First-principles data

[GGA-PBEsol] beta-cristobalite SiO2 [Fd-3m] (remark: doubtful): hole effective mass (harmonic mean over directions) = 1.549 m_e
[HSE06] ordered Ge0.5Si0.5O2 [Cmmm]: theoretical bandgap energy = 5.12 eV
[GGA-PBEsol] Y2HfGeO7 [Cm] (remark: without LO-TO splitting): highest phonon wavenumber at q = 0 (without LO–TO splitting) = 888 1/cm
[GGA-PBEsol] intermetallic CoPt2NiAl4 [Amm2] (remark: without LO-TO splitting): highest phonon wavenumber at q = 0 (without LO–TO splitting) = 379 1/cm
[r²SCAN] ZrTiCo2Sb2 (zirconium titanium cobalt antimonide) [P-4m2]: theoretical bandgap energy = 1.12 eV
[GGA-PBE] BaCaTi2O6 [R3m]: formation energy per atom = -3.08 eV/atom
[SCAN] CdMgZn2Se4 [P-42m], +1.6% biaxial strain in the (110) plane: hole effective mass (harmonic mean over directions) = 0.326 m_e
[PET-OMat-S (machine-learned potential)] intermetallic TiMoCoAl [Pmmm]: cell volume per atom = 14.1 Å^3/atom
[r2SCAN+D3(BJ)] CdPSe3 [R-3], +2% (0001) biaxial strain: lattice parameter a = 6.648 Å, c = 19.88 Å, crystallographic density D_x = 4.980 g/cm3, mean nearest-neighbour distance = 2.328 Å, shortest Cd–X distance (X in the first shell) = 2.847 Å, first-shell Cd bond distance (max.) = 2.888 Å; vs experiment: unstrained CdPSe3 (rhombohedral, R-3): a = 6.512 Å, density 5.03 g/cm³ (experimental)
[LDA] Ga2ScAlO6 (gallium scandium aluminum oxide) [P1], +1.5% biaxial strain parallel to (100), zero out-of-plane strain: hole effective mass (harmonic mean over directions) = 3.404 m_e
[GGA-PBEsol] rutile GeO2: cell volume per atom = 9.8 Å^3/atom; vs experiment: volume 9.20 Å³/atom (diffraction)
[SevenNet-l3i5 (machine-learned potential)] Mg4GeSiO8 [P3m1]: Voigt–Reuss–Hill shear modulus = 59.92 GPa, E_Hill = 152.5 GPa, C11 = 163.5 GPa, C12 = 75.30 GPa, C13 = 60.71 GPa, C33 = 314.8 GPa